MoCs3O3H3 (space group #146) by HSE06 -> average volume per atom 21 A^3/atom
Ga2Te3 (gallium sesquitelluride) (space group #109) by SevenNet-l3i5 (machine-learned potential) -> average volume per atom 37 A^3/atom
Bi2FeCaO6 (space group #146) by PBEsol -> average volume per atom 13 A^3/atom
Lu2AlNbO7 (space group Cm) by vdW-DF-cx -> average volume per atom 14 A^3/atom
NbTaCr2C4 (space group #74), Imma order with 46% unlike pairs by r2SCAN -> average volume per atom 10 A^3/atom
MnAl (manganese aluminum) (space group #123) by OFR2 -> average volume per atom 13 A^3/atom
Al3CoAg2Mo2 (space group #99) by HSE06 (remark: doubtful) -> average volume per atom 15 A^3/atom
Ga4CoIrSc2 (space group #38), +2% biaxial strain in the (001) plane by r2SCAN -> average volume per atom 16 A^3/atom
InPtSi (space group #129), -0.75% uniaxial strain along [110] by PBEsol -> average volume per atom 18 A^3/atom
Ag4Zn5Al (space group P4/mmm) by PBEsol -> average volume per atom 15 A^3/atom
Ti2TaSe4Te2 (space group #156), +2% biaxial strain in the (0001) plane by r²SCAN+D3(BJ) -> average volume per atom 25 A^3/atom
Mn6C2O (space group #136) by CHGNet 0.3.0 (machine-learned potential) -> average volume per atom 10 A^3/atom
CdMn3Ge2 (space group #191) by SevenNet-0 (machine-learned potential) -> average volume per atom 17 A^3/atom
Mg2C3 (dimagnesium tricarbide) (space group #58) by PBEsol -> average volume per atom 12 A^3/atom
AuAgCo4Zr6 (space group #139), -0.5% uniaxial strain along [001] by EAM (force field) -> average volume per atom 18 A^3/atom
C10H6O6 (space group C2/c), at 4.5 GPa by r²SCAN+D3(BJ) -> average volume per atom 8 A^3/atom; vs experiment: C10H6O6 (C2/c) at ambient pressure: volume = 10.47 Å³/atom (296 K, diffraction)
PtV2Nb2 (space group #6), Pm order with 55% unlike pairs by PET-MAD-S 1.6 (machine-learned potential) -> average volume per atom 16 A^3/atom
Al6GaNAs6 (space group #8), +1.2% uniaxial strain along [100] by r2SCAN -> average volume per atom 21 A^3/atom
V2Nb2C3 (space group #12) by HSE12s+SOC -> average volume per atom 11 A^3/atom
BaScAuTe3 (space group Cmcm), -2.4% biaxial strain in the (001) plane by HSE06 -> average volume per atom 29 A^3/atom
Mn2AlZn (space group P4/mmm) by PBEsol -> average volume per atom 13 A^3/atom
As2S3 (space group P21/m) by r²SCAN+D4 -> average volume per atom 22 A^3/atom; vs experiment: As2S3 (P21/c): volume = 23.14 Å³/atom (diffraction)
GeSc2Te4 (space group #166) by rev-vdW-DF2 -> average volume per atom 30 A^3/atom
LaPtNi3Pd (space group Imma) by PBEsol -> average volume per atom 15 A^3/atom